DFT results

formula & space group & system & functional & result & expt. \\
\hline
ordered Hf$_{1.5}$Zr$_{1.5}$N$_2$ & Cm & oxygen incorporated on the nitrogen sublattice (site 4 of 4), O doping level: 12.5% & DFT (PBEsol) & lattice parameter a 15.65 Å; lattice constant b 3.215 Å; cell length c 5.566 Å; average nearest-neighbor distance at the 6-coordinate dopant site 2.307 Å; volumetric strain based on volume per atom 0.121 % & - \\
Al$_3$O$_6$Sc & R3 & nitrogen incorporated on the oxygen sublattice (site 2 of 2), N doping level: 16.7% & DFT (r2SCAN) & lattice parameter a 4.928 Å; cell length c 13.38 Å; average nearest-neighbor distance at the 4-coordinate dopant site 2.010 Å; volumetric strain based on volume per atom 2.806 % & - \\
MnO$_2$ & P4$_2$nm & iron incorporated on the manganese sublattice, substitution level 1/12 & DFT (PBE) & lattice parameter a 4.433 Å; cell length c 2.868 Å; average nearest-neighbor distance at the 6-coordinate dopant site 1.882 Å; volumetric strain based on volume per atom -0.311 % & - \\
BaNaP & P$\bar{6}$2m & - & DFT (PBEsol) & lattice parameter a 7.853 Å; cell length c 4.630 Å; calculated density 3.854 g/cm³; ⟨d$_{NN}$⟩ 3.088 Å; average distance from P to its 9 nearest neighbors 3.173 Å & a = 7.94, c = 4.676 Å (diffraction) \\
ordered Ga$_{0.75}$Al$_{0.25}$N & P3m1 & phosphorus incorporated on the nitrogen sublattice (site 1 of 4), substitution level 1/16 & DFT (PBEsol) & lattice parameter a 3.206 Å; cell length c 10.44 Å; average nearest-neighbor distance at the 4-coordinate dopant site 2.181 Å; volumetric strain based on volume per atom 4.286 % & - \\
In$_2$S$_4$Zn & - & chlorine incorporated on the sulfur sublattice (next to 3 Zn) in a sheet, substitution level 1/16 & DFT (PBE) & lattice parameter a 3.942 Å; vertical distance between the top and bottom atoms 9.601 Å; average nearest-neighbor distance at the 3-coordinate dopant site 2.535 Å; relative variation of the area per atom 1.226 % & - \\
SSe$_2$Zn$_3$ & P3m1 & - & DFT (PBE) & lattice parameter a 3.988 Å; cell length c 9.775 Å; calculated density 4.763 g/cm³; ⟨d$_{NN}$⟩ 2.418 Å; min. internuclear distance 2.358 Å & - \\
CSi$_3$ & P$\bar{4}$m2 & oxygen incorporated on the carbon sublattice, substitution level 1/8 & DFT (r2SCAN) & lattice parameter a 3.474 Å; cell length c 4.926 Å; average nearest-neighbor distance at the 4-coordinate dopant site 2.292 Å; volumetric strain based on volume per atom 1.052 % & - \\
AlP & Pa$\bar{3}$ & - & DFT (r2SCAN) & lattice parameter a 6.708 Å & - \\
B2 MgTl & Pm-3m & Sn substituting for Tl, 12.5% Sn & DFT (PBEsol) & lattice parameter a 3.608 Å; average nearest-neighbor distance at the 8-coordinate dopant site 3.148 Å; volumetric strain based on volume per atom -0.694 % & - \\
AuInSn2 & P-6m2 & - & DFT (r2SCAN) & lattice parameter a 4.413 Å; cell length c 12.33 Å & - \\
ordered Ge$_{0.8}$Si$_{0.2}$ & C2/m & - & DFT (PBEsol) & lattice parameter a 13.20 Å; lattice constant b 3.991 Å; cell length c 9.750 Å; calculated density 4.738 g/cm³; ⟨d$_{NN}$⟩ 2.418 Å; β (conventional cell) 119.6 ° & - \\
AuPdSn$_2$ & P$\bar{3}$m1 & - & DFT (PBE) & lattice parameter a 4.230 Å; cell length c 5.676 Å; calculated density 10.21 g/cm³; ⟨d$_{NN}$⟩ 2.795 Å; min. internuclear distance 2.781 Å & - \\
GeAsSe & Pnna & - & PBE+D3(BJ) & lattice parameter a 5.113 Å; lattice constant b 10.19 Å; cell length c 11.48 Å; calculated density 5.030 g/cm³; ⟨d$_{NN}$⟩ 2.415 Å; average interlayer spacing 5.739 Å & a = 5.062, b = 10.117, c = 11.687 Å (diffraction, on the paper's own axes), density 5.03 g/cm³ (X-ray density, X-ray diffraction) \\
ordered Sn$_{0.5}$Ge$_{0.25}$Si$_{0.25}$ & P3m1 & arsenic incorporated on the silicon sublattice (next to 4 Sn), substitution level 1/8 & DFT (r2SCAN) & lattice parameter a 4.293 Å; cell length c 14.16 Å; average nearest-neighbor distance at the 4-coordinate dopant site 2.708 Å; volumetric strain based on volume per atom 0.913 % & - \\
Be$_2$LaO$_5$Y & Cc & - & DFT (PBEsol) & lattice parameter a 7.402 Å; lattice constant b 7.192 Å; cell length c 7.242 Å; calculated density 5.613 g/cm³; ⟨d$_{NN}$⟩ 1.774 Å; β (conventional cell) 90.25 ° & - \\